## CaLa2Pd, slab cut parallel to the (100) plane, thickness: approx. 11 Å, indexing: ordered cell, substitution: Sr for outermost Ca
PBEsol results
mean nearest-neighbour distance: 2.940 Å
z_max − z_min of the atomic positions: 11.02 Å
substituent–host NN distance in the slab: 3.586 Å

## Mo5B2As in I4/mcm
r²SCAN+SOC results
volume: 13 Å³ per atom

## Fr2AsOF5(100) surface in I4mm, #107, t_film = 9.5 Å
r2SCAN results
remark: doubtful: the cell isn't fully relaxed
ionisation energy: 6.1 eV

## Ca4Mg in I4/m
r2SCAN results
a: 9.757 Å
c: 4.061 Å

## Ta10Nb3 in P-1, #2, neutral V_Nb (site 2 of 2), 26-atom supercell, Ta-rich conditions
PBEsol results
formation enthalpy: 3.2 eV

## Fe6ZrGe4(0001) surface in R-3m, #166, t_film = 6.6 Å
r2SCAN results
remark: not the ground state
mean nearest-neighbour distance: 2.583 Å
film thickness measured between the outermost atomic centers: 5.575 Å
minimum nearest-neighbour distance: 2.543 Å

## iridium monoboride(11-20) surface in P-6m2, #187, t_film = 7.5 Å
r²SCAN+SOC results
vacuum work function: 5.4 eV

## Zr2TaSe6, neutral V_Zr in a sheet, 36-atom supercell
r2SCAN results
z_max − z_min of the atomic positions: 3.171 Å
mean outward relaxation of the nearest neighbours around the defect: 0.015 Å
maximum change in position of a host atom: 0.197 Å

## Rb2CdF2Cl2(100) surface in I4/mmm, #139, t_film = 11.4 Å
LDA results
remark: doubtful: it includes the strain energy of another functional's geometry
specific surface energy: 0.4 J/m2

## YbCoIn5 in P4/mmm, #123, neutral V_In (11-fold site), 28-site supercell, all Δμ = 0 relative to the elemental phases
PET-OMat-S (machine-learned potential) results
formation enthalpy: 0.9 eV

## Sc3Au2AlZn3 in Cm, #8
MACE-MPA-0 (machine-learned potential) results
formation energy per atom: -0.6 eV per atom

## Zr3Ti3Au2 in Pmm2, neutral Au vacancy (site 2 of 2), 32-atom cell
LDA results
density of electronic states g(E) within roughly 0.4 eV on either side of the Fermi level: 1.211 states/eV per atom

## W5Mo7 in P2/m, #10, neutral V_W (site 4 of 4), 24-atom supercell
PBEsol results
density of electronic states g(E) within roughly 0.4 eV on either side of the Fermi level: 0.583 states/eV per atom

## Pd2Te3 in R-3m, #166, neutral Pd_Te (3-fold site), 35-atom supercell, Pd-rich conditions
HSE06 results
remark: doubtful: it includes the strain energy of another functional's geometry
formation enthalpy: -0.4 eV

## K2LiAgSe2 in P-4m2, #115
r2SCAN results
elastic Debye temperature θD: 223.5 K

## RbFeO6I(11-20) surface in P312, #149, t_film = 5.0 Å
r²SCAN+rVV10 results
electron affinity χ: 5.6 eV

## CdHg2Zn2Te5 in R3m, #160
Stillinger-Weber (force field) results
remark: without LO-TO splitting
top zone-centre optical mode: 264 cm-1

## MgBeSi2P4 in I-4, #82
r2SCAN results
computed largest gap near EF: 1.583 eV
computed E_gap (HOMO-LUMO): 1.583 eV

## TeSeO4 in C2221
r2SCAN results
volume: 14 Å³ per atom
lab value: TeSeO4 (P1): volume 15.14 Å³/atom (diffraction)

## TlBr2I in C2/m, #12, Se_Br, sublattice concentration 1/16
DD-r²SCANH results
remark: doubtful
computed largest gap near EF: 1.321 eV
computed E_gap (HOMO-LUMO): 1.321 eV

## K4AgCl5 in I4, #79
PBEsol results
volume: 28 Å³ per atom

## RhCu8 in I4/mmm, #139
HSE06 results
formation energy per atom: 0.0 eV per atom

## YAgSe2 in P-3m1
MACE-MPA-0 (machine-learned potential) results
volume: 24 Å³ per atom

## V3AsN(110) surface in Cmcm, #63, t_film = 5.9 Å
PBEsol results
density of electronic states g(E) within roughly 0.2 eV on either side of the Fermi level: 0.856 states/eV per atom

## In5AlAs6 in R3, neutral Cu interstitial, 24-atom cell, from the pure elements
PBEsol results
remark: doubtful
formation enthalpy: 1.5 eV

## MgZnSi2Sb2As2 in C2
PET-OMAD-S (machine-learned potential) results
transverse elastic wave velocity in the polycrystal: 2.365 km s⁻¹
elastic Debye temperature θD: 268.2 K

## CdTiTeO6 in P312, #149, neutral V_O, 27-atom supercell
LDA results
computed largest gap near EF: 1.797 eV
computed E_gap (HOMO-LUMO): 1.797 eV

## TaNbW2Co6Ni6 in Imm2, #44
HSE06 results
density of electronic states g(E) within roughly 0.4 eV on either side of the Fermi level: 0.354 states/eV per atom

## Pd3In in Pm-3m
PET-OMAD-S (machine-learned potential) results
volume: 16 Å³ per atom

## Cs2TlCl5 in I4mm, #107, neutral V_Tl, 32-atom supercell
LDA results
net spin magnetisation per cell: 1 Bohr magnetons
largest single-site spin moment (m_max): 0.349 Bohr magnetons

## trirutile MgBi2O6
GAM results
computed E_gap (HOMO-LUMO): 0.069 eV

## Pt4NiAl5 in Cmmm
HSE06 results
density of electronic states g(E) within roughly 0.4 eV on either side of the Fermi level: 0.283 states/eV per atom